Compound	Space group	System	Functional	Remark	Result	expt.
Li2Sc2W3TeO16	P2, #3	-	DFT-r2SCAN	-	electronic permittivity by r2SCAN 4.32	-
AlS2	P-4m2	(100) surface	optB86b-vdW	perhaps lowered by a distortion	surface energy 0.40 J/m²	-
antifluorite Mg2Sn	-	-	DFT-r2SCAN	-	volume 25.7 Å³ per atom	volume = 25.73 Å³/atom (diffraction)
RbB5C	P3_1, #144	-	r2SCAN+rVV10	-	net magnetic moment 0.00 μB per atom	-
(0001) TiTa2ZnC2 surface	P6_3/mmc, #194	-	DFT-r2SCAN	-	surface energy 1.94 J/m²	-
BaSiP2	C2/c	-	DFT-r2SCAN	-	volume 24.8 Å³ per atom	-
Hf32CuC28S8	R3m	-	DFT-PBEsol	-	density 11.34 g/cm³; energy above competing phases 66 meV/atom; states at Fermi level 0.12 per eV per atom	-
Mg31BeSe32	P-43m	-	HSEsol	-	volume 25.6 Å³ per atom	-
Cs2Cd2O3	P2_1/m, #11	-	G0W0 with spin-orbit coupling	-	calculated band gap 2.59 eV	-
Ba3Sc2O6	I4/mmm, #139	-	DFT-r2SCAN	-	density 5.38 g/cm³; energy above competing phases -11 meV/atom; cohesive energy 6.16 eV/atom	-
KNaCaLu4O8	P2_1/m, #11	-	DFT-r2SCAN	-	formation energy -3.29 eV per atom	-
MoB2S4	P-6, #174	-	r2SCAN+rVV10	-	density 3.61 g/cm³; energy above competing phases 30 meV/atom; cohesive energy 5.09 eV/atom	-
(10-10) Cd6Te5S surface	P31m, #157	-	r2SCAN+rVV10	-	surface energy 0.34 J/m²	-
Li2Be2O3	P4_32_12, #96	vacancy on the oxygen sublattice	r2SCAN, against HSE06's band edges	-	defect's donor level, below the conduction-band bottom 3.45 eV; defect's deepest level, from the nearer band edge 3.76 eV	-
(1 1 2) ordered ZnSe0.5S0.5 surface	P-4m2, #115	-	r2SCAN+rVV10	-	surface energy 0.61 J/m²	-
Cu3Be4Al5O16	P-1, #2	-	r2SCAN+U	-	bulk modulus 224 GPa	-